Formula & Space group & System & Method & Remark & Result & lab value \\
\hline
gas-phase abstraction Cu(acac)2 + H → Cu(CH3C(O)CHC(CH2)O)(acac) + H2 & - & acac: acetylacetonate & PW6B95-D3(BJ)//ωB97X-D3(BJ) & the same calculation in ωB97M-V missed its lab check on transition metals' reaction enthalpies & ΔrH(298 K) -42.9 kJ mol⁻¹ & - \\
F on O's site in amorphous In-Ga-Zn oxide (In:Ga:Zn = 10:1:1) & - & at an O site originally bonded to In at 2.09 Å, In at 2.15 Å, In at 2.26 Å, In at 2.42 Å & HSE06 (relaxed in HSE06) & a learned potential made the glass; not checked against measurements; one site in one model & ΔE for filling V_O with ½F2 (q = 0 → +1, EF = E_CBM, negative if favorable) -4.42 eV; ΔE for filling V_O with ½F2 (q = +2 → +1, EF = E_CBM, negative if favorable) -4.29 eV & - \\
aqueous cleavage of the Si-N bond of Si(OH)3-NHSiH3 (a cluster model of silicon nitride) by H2O2 (keeping its O-O bond) & - & 3 further explicit waters, etchant at 1 mol/L, associative path & ωB97M-V/SMD//B3LYP-D4 & this method missed its lab check; in ωB97M-V/SMD it lies below a neighboring minimum, so is no barrier from that side & activation free energy ΔG‡ from the isolated reactants to TS1 at 25 °C (H transfer with formation of the Si-O bond) 84.8 kJ mol⁻¹; free energy of the hydrogen-transfer transition state TS2 with respect to the isolated reactants at 25 °C 83.1 kJ mol⁻¹ & - \\
SiON wet-etch step in which HF cleaves the Si-O bond of the model cluster Si(OSiH3)2(NH2)-OSiH3 in water & - & 3 further explicit waters, etchant at 1 mol/L, associative path & r2SCAN-D4/SMD//B3LYP-D4 & this method missed its lab check; the vibrations don't confirm a saddle & free energy of the Si–O bond-breaking transition state TS4 relative to the isolated reactants at 25 °C 4.1 kJ mol⁻¹ & - \\
CH3CH2CH2CH3 adsorbed on Al/Rh-terminated RhAl(110) & - & - & optB88-vdW//rev-vdW-DF2 & the same calculation in rev-vdW-DF2 missed its lab check on binding energies & Gibbs free energy change on adsorption (harmonic) at 200 °C and 10 Pa 0.57 eV; Gibbs free energy change on adsorption (harmonic) at 300 °C and 10 Pa 0.80 eV; Gibbs free energy change on adsorption (harmonic) at 400 °C and 10 Pa 1.03 eV & - \\
the reaction CH2CH* + O* → CH2C* + OH* on Mo(321) & - & - & rev-vdW-DF2 & this method missed its lab check & E_act vs. separately adsorbed reactants 1.15 eV & - \\
amorphous multicomponent oxide with In, Ga and Zn cations in a mole ratio of 1:3:2 & - & O atom (bonded to 1 In, 1 Ga and 2 Zn; 2.91 Å from the defect) at interstitial H (charge -1; as a hydroxyl; nearest metals Ga at 2.4 Å, Zn at 2.7 Å, Ga at 2.9 Å, In at 3.1 Å and In at 3.2 Å) & DFT (r2SCAN) & not checked against measurements; a learned potential made the glass; metals trap two of the electrons, and in HSE06 such forms are almost never as stable as charge +1; includes a lasting rearrangement of the glass; without the cell's charged background, about 0.2 eV higher per unit of positive charge; with the core hole its sign may differ & initial-state O 1s binding energy relative to the average for oxygen in the defect-free film -0.41 eV; O 1s binding energy shift in the initial-state approximation, relative to the same atom without the defect -0.17 eV & - \\
CH2CNHCH on the mixed cobalt/silicon-terminated CoSi (100) surface & - & - & rev-vdW-DF2 & this method missed its lab check & formation energy E_f with respect to gaseous CH4, NH3 and H2 3.36 eV & - \\
cuprite (Cu2O) & - & pair made of an oxygen monovacancy and chlorine incorporated on the oxygen sublattice (V_O–Cl_O), charge -1 & DFT (r2SCAN) & - & Bader charge on a single Cu atom at 1.1 Å from the defect centre 0.18 e; Bader charge on a single Cu atom at 2.9 Å from the defect centre 0.25 e; avg. Bader charge (4 Cu sites, 3.0 Å from defect center) 0.57 e; mean net Bader charge of 2 copper atoms located 3.2 Å from the center of the defect (algebraically lower of 2 site types there) 0.22 e; q_Bader(Cu) at 3.2 Å from the defect centre (mean of 2 atoms, higher-valued of 2 distinct sets there) 0.60 e; avg. Bader charge (2 Cu sites, 3.3 Å from defect center) 0.28 e & - \\
non-crystalline SiO2 with 4.1 surface OH groups per square nanometer & - & tetrakis(dimethylamido)hafnium adsorbed on a full inhibitor layer of trimethoxy(phenyl)silane (bound by SiPh(OMe)3 + H* → SiC8H11O2* + CH4O; 2.1 per nm²), less one molecule per cell,, 1.45 nm² cell & r2SCAN+rVV10 & not checked against measurements; one patch of a glass that a learned potential made; the reference layer relaxed to a lower form; the slab has a lower form & molecular ΔE_ads (negative for binding) -1.01 eV & - \\
Rh(111) with adsorbed BF3 & - & - & detailed balance with unit sticking on optB88-vdW//rev-vdW-DF2 & the same calculation in rev-vdW-DF2 missed its lab check on binding energies & log10 of the desorption rate constant in s⁻¹ at 200 °C 12.0; log10 of the desorption rate constant in s⁻¹ at 300 °C 12.3; log10 of the desorption rate constant in s⁻¹ at 400 °C 12.5 & - \\
Ni2Si (001) surface & Pnma, No. 62 & outer planes as cut: Si/Ni/Ni/Si at depths of 0.0/0.6/1.3/1.9 Å, axes: 5.0 × 3.7 × 7.0 Å & optB88-vdW//rev-vdW-DF2 & not checked against measurements & electron work function 5.11 eV & Ni2Si (Pnma): work function 4.79 eV (polycrystal) \\
polar o-phase (Pca21) HfO2 (111) film with 4 layers of metal ions and vacuum on both sides & - & polar axis c, with 4 H2O taken up on each face and 1 × (H⁺ taken off on the positive face and H⁺ added on the negative face) per 45 Å² cell & r2SCAN on r2SCAN+rVV10 geometries & not checked against measurements; some molecules are loosely bound and turn easily; sensitive to the arrangement of H & E_vac(P+ face) − E_vac(P− face) 0.94 eV & - \\
AlN(0001) (top-layer Al sites: 75% Al-NH2, 25% Al-NH3) & - & etch step *Al + *NH2 + HF(g) + H2O(g) → *Al-F + H2O(g) + NH3(g) (HF turning NH2 into NH3, with H2O as the proton's relay), 1.00 nm² cell & HSE06-D3(BJ)//r2SCAN+rVV10 & not checked against measurements; includes a rearrangement after desorption; the polar slab has an unscreened field & energy cost of releasing both volatile products from the surface into the gas phase -1.90 eV & - \\
SrAg4Sb2 & R-3m, No. 166 & r2SCAN structure & PBEsol + Boltzmann transport with a constant mean free path & the same calculation in r2SCAN missed its lab check; the mean Hall coefficient's sign depends on the scattering that is assumed & 1/(e·abs(mean RH)) at 295 K 0.552 ×10²² cm⁻³; Hall mobility μH at 295 K per nanometer of mean free path 2.28 cm² V⁻¹ s⁻¹ & - \\
gaseous SeHMe & - & name: hydrido(methyl)selenium & ωB97M-V//ωB97X-D3(BJ) & not checked against measurements; the ion is at best metastable & adiabatic electron affinity (optimised anion fragmented but still loosely held together) -0.49 eV & - \\
amorphous InGaZnO4 of low density (5.53 g/cm³) & - & Zn atom (neighbours O at 1.84, 1.90 and 2.02 Å; nearest metal Zn at 2.88 Å; 2.37 Å from the defect) at an O vacancy (charge +2; the missing O was bonded to 1 In, 1 Ga and 1 Zn; nearest metals Zn at 2.4 Å, In at 2.5 Å, Ga at 2.7 Å, Zn at 3.0 Å and In at 3.2 Å) & LAK on r2SCAN geometries & such values missed their lab check; a learned potential made the glass; the sign means little, as η is near 1 & ⁶⁷Zn quadrupolar coupling constant C_Q 43.9 MHz; EFG tensor asymmetry 0.89 & - \\
isolated neutral Al–Br atom pair & - & lowest electronic state found, relative to the separate atoms & scalar-relativistic PBE0 & not checked against measurements & interaction energy ΔE_int at 0.2 Å 8656.9 eV; interaction energy ΔE_int at 0.25 Å 5416.2 eV; interaction energy ΔE_int at 0.3 Å 3531.5 eV; interaction energy ΔE_int at 0.35 Å 2396.7 eV; interaction energy ΔE_int at 0.4 Å 1694.9 eV; interaction energy ΔE_int at 0.45 Å 1244.0 eV & - \\
the gas-phase reaction CH3CH(CH3)CH(CH3)CH3 → CH3CH(CH3)CHCH3 + CH3 & - & - & a collision-limit estimate on ωB97M-V//PBE0-D3(BJ) with Lindemann falloff & not checked against measurements & log10 of the upper-bound rate coefficient in s⁻¹ (300 °C, 100 Pa N2 buffer gas) -13.1 & - \\
Ga-Zn-O in the amorphous phase (Ga:Zn at. ratio 1:2) & - & Zn atom (bonded to 4 O; 2.69 Å from the defect) at interstitial H (charge +1; as a hydroxyl; nearest metals Zn at 2.5 Å, Zn at 2.7 Å, Zn at 2.8 Å, Ga at 2.8 Å and Ga at 3.1 Å) & DFT (r2SCAN) & not checked against measurements; a learned potential made the glass; includes a lasting rearrangement of the glass; without the cell's charged background, about 0.2 eV higher per unit of positive charge; with the core hole its sign may differ & initial-state Zn 1s binding energy relative to the average for zinc in the defect-free film -0.28 eV; Zn 1s binding energy shift in the initial-state approximation, relative to the same atom without the defect -0.01 eV & - \\
Ta_ad on Si/Ta-terminated Ta2Si(101) (CuAl2 prototype) & - & ideal cut, lowest-energy termination & RPBE & the same calculation in r2SCAN missed its lab check on pure metals' adatoms; its lowest form is Ta on Si's site plus Si adatom; a lower path may exist; this ideal face wouldn't be stable in equilibrium & hopping barrier across [-1-11] 2.49 eV; activation energy Q for diffusion transverse to [-1-11], formation plus migration, at exact stoichiometry and 300 °C 2.78 eV; transition-state energy above the lowest-lying metastable state on the migration path across [-1-11] 2.29 eV & - \\
the gas-phase dissociative ionization e⁻ + Mg(iPr-amd) → Mg + iPr-amd⁺ (rearranged) + 2 e⁻ & - & iPr-amd: N,N'-diisopropylacetamidinato & B2GP-PLYP-D3(BJ)//ωB97X-D3(BJ) & not checked against measurements & 0 K thermochemical limit for the reaction 8.06 eV & - \\
TiNi2Cu & Pmmn, No. 59 & axes a < c < b & DFT (r2SCAN) & - & lattice constant a 4.190 angstrom; b 5.136 angstrom; unit-cell parameter c 4.384 angstrom & a = 5.067, b = 4.216, c = 4.495 Å (on the paper's own axes) \\
amorphous In-Zn oxide (In:Zn = 5:1) & - & In atom (neighbours O at 2.09, 2.11, 2.15, 2.15 and 2.31 Å; nearest metal In at 3.09 Å; 2.41 Å from the defect) at an O vacancy (charge +1; the missing O was bonded to 3 In; nearest metals In at 2.3 Å, In at 2.4 Å, In at 2.8 Å, In at 3.0 Å and In at 3.2 Å) & DFT (r2SCAN) & not checked against measurements; a learned potential made the glass; it may ionize in a larger cell; this method's Ga and In couplings were 30 to 70% too small in two measured radicals; the isotropic part lacks core polarization; this form is never the stable one in HSE06 & A_iso(¹¹⁵In) 243 MHz; smallest-magnitude eigenvalue of the In-115 hyperfine matrix 233 MHz; principal ¹¹⁵In hyperfine coupling constant of intermediate magnitude 234 MHz; ¹¹⁵In hyperfine coupling tensor principal component (largest in magnitude) 262 MHz & - \\